Computed values

ZrSc7Bi4 (I-42m, #121) was studied in r2SCAN, where its average volume per atom equals 24.5 A^3/atom.

Within PBEsol0, Ba3Hf2PbO9 (P-3m1, #164) is found to have an average volume per atom of 14.5 A^3/atom.

aluminum oxychloride (Pmmn, #59) was studied in rev-vdW-DF2, where its average volume per atom equals 14.9 A^3/atom. As measured, it has a volume of 16.71 Å³/atom (diffraction).

Within optB88-vdW, diindium pentatelluride(I) (Cc, #9) (remark: doubtful) is found to have an average volume per atom of 36.7 A^3/atom. In the lab, In2Te5 (C2/c) shows a volume of 35.19 Å³/atom (diffraction).

TaMo3 (Immm, #71) was studied in PBEsol, where its average volume per atom equals 15.8 A^3/atom.

SrCaPtAl (R3m) was studied in SevenNet-l3i5 (machine-learned potential), where its average volume per atom equals 32.3 A^3/atom.

Within r2SCAN, Rb2AgTlI4 (P2/m, #10) is found to have an average volume per atom of 43.1 A^3/atom.

YN (P63/mmc) was studied in r2SCAN, where its average volume per atom equals 17.2 A^3/atom. When YN (Fm-3m) is measured, the volume is 14.65 Å³/atom (diffraction).

Within r2SCAN, FeCo2In4 (I4/mmm, #139) (remark: doubtful: the run may have ended in a false, metastable or unconverged electronic or spin state) is found to have an average volume per atom of 17.6 A^3/atom.

Within HSE06, ScNi4Ga (Cmmm, #65) is found to have an average volume per atom of 13.1 A^3/atom.

Sc2AlTl (Fm-3m) was studied in MS0, where its average volume per atom equals 21.4 A^3/atom.

germanium disulfide (Fdd2, #43) (+0.8% uniaxial strain parallel to [010]) was studied in HSE12s, where its average volume per atom equals 28.8 A^3/atom. As measured, unstrained GeS2 (Fdd2) has a volume of 24.82 Å³/atom (diffraction).